Calculations on BaSrAuP in F-43m, cubic with DFT-HSE06 yield a cell volume per atom of 28.7 A^3/atom.
With PET-OMat-S (machine-learned potential), we obtain for Ti3Si in Pmmn a cell volume per atom of 15.6 A^3/atom.
Calculations on Ni4Bi3PTe4 in P3m1, trigonal with r²SCAN+rVV10 yield a cell volume per atom of 22.8 A^3/atom.
Calculations on Hf3SiO8 in Immm with DFT-r2SCAN yield a cell volume per atom of 11.3 A^3/atom.
Calculations on K2Ag2ThS4 in C2/m, monoclinic (+1.6% axial strain in the [100] direction) with DFT-HSE06 yield a cell volume per atom of 25.7 A^3/atom.
With N12, we obtain for SrMnF6 in R-3m, rhombohedral a cell volume per atom of 12.3 A^3/atom.
With r²SCAN+rVV10, we obtain for Y2CuZnAs2O2 in P-4m2, tetragonal a cell volume per atom of 16.6 A^3/atom.
Calculations on BaPtCu4 in P-6m2 with HISS+SOC yield a cell volume per atom of 17.7 A^3/atom.
With PET-OMAD-S (machine-learned potential), we obtain for CuAuSn in I4/mmm, tetragonal (+1% (001) biaxial strain) a cell volume per atom of 17.9 A^3/atom.
With PET-MAD-S 1.6 (machine-learned potential), we obtain for HgZnSe2 in Cm (at 2 GPa) a cell volume per atom of 25.1 A^3/atom.
With SCAN+rVV10, we obtain for TiAs2O6Cl2 in P-3, trigonal a cell volume per atom of 19.3 A^3/atom.
Calculations on Pt3Cd in Pm-3m, cubic (+1.6% (001) biaxial strain) with DFT-r2SCAN yield a cell volume per atom of 16.2 A^3/atom.
Calculations on LiC2O2 in C2/m, monoclinic with DFT-HSE06 yield a cell volume per atom of 11.3 A^3/atom.
With r²SCAN+D3(BJ)-ATM, we obtain for LaAuZnSb2 in P3m1, trigonal a cell volume per atom of 27.5 A^3/atom.
Calculations on IrRhPt4Al6 in I4/mmm, tetragonal with DFT-r2SCAN yield a cell volume per atom of 14.2 A^3/atom.
When unstrained BN (P63/mmc) is measured, the volume is 9.04 Å³/atom (diffraction). With r²SCAN+rVV10, we obtain for hexagonal boron nitride (+1.5% axial strain in the [1-100] direction) a cell volume per atom of 8.9 A^3/atom.